Calculated properties

When the (100) surface of Cd3Hg2SeTe4 (I-4m2) (7.0 Å film) is calculated with WC, the electron affinity χ is 3.90 eV. We ran GGA-PBEsol on a neutral Zr vacancy (site 1 of 2) in Zr3SiO8 (Cmmm) (24-atom cell) and found that its calculated largest energy gap near the Fermi level is 2.285 eV and its calculated energy separation between the highest filled and lowest empty states is 0.000 eV. When In$_2$Ga$_2$Te$_2$SeS (Cm, #8) is calculated with r2SCAN+D4 (remark: doubtful: it includes the strain energy of another functional's geometry), the energy relative to the composition-weighted average of In$_4$Te$_2$SeS and Ga$_4$Te$_2$SeS in their Cm forms is 10.21 meV atom⁻¹. When a neutral missing In atom (V$_{\mathrm{In}}$) (site 4 of 5) in a sheet of In$_5$GaSe$_6$ (36-atom cell) is calculated with HSE, the calculated largest energy gap near the Fermi level is 1.784 eV, the total magnetic moment per cell is 1 μB and the maximum atom-resolved spin moment is 0.238 μB. When a (0001)-oriented slab of La$_3$Sc (about 8 Å thick) is calculated with GGA-PBE, the N(E) within ~0.2 eV of E$_F$ is 1.774 states/eV per atom. When the (001) surface of Ni3Sn4 (C2/m) (15.0 Å film) is calculated with r²SCAN, the mean nearest-neighbour distance is 2.560 Å, the film thickness t from the outermost nuclear positions is 13.19 Å and the minimum atomic pair distance r$_{min}$ is 2.462 Å. When KNaNb$_2$O$_6$ (P4/mmm, #123) is calculated with GGA-PBE (remark: doubtful: it includes the strain energy of another functional's geometry), the energy relative to the composition-weighted average of NaNbO$_3$ and KNbO$_3$ in their P4/mbm forms is 6.229 meV atom⁻¹. We ran GGA-PBE on B1 SiC and found that its bulk modulus B$_0$ is 246 GPa. Measurements on SiC (zinc blende (3C, beta), F-43m) find a bulk modulus of 225 GPa (quoted earlier experiment). When a 2D sheet of ZnGeSb$_2$ (P$\bar{4}$m2, #115) (2 layers) is calculated with rev-vdW-DF2, the cleaving energy is 0.60 J/m². We ran revPBE on MoCo$_2$B$_4$ (Immm, #71) and found that its N(E) within ~0.2 eV of E$_F$ is 0.277 states/eV per atom. When the (10-11) surface of SnSb2S2Te2 (R-3m) (10.6 Å film) is calculated with LDA (remark: doubtful), the WF is 4.63 eV. When a (010)-oriented slab of TiSi (about 10 Å thick, with Mo for the outermost Ti) is calculated with LDA, the N(E) within ~0.2 eV of E$_F$ is 0.893 states/eV per atom.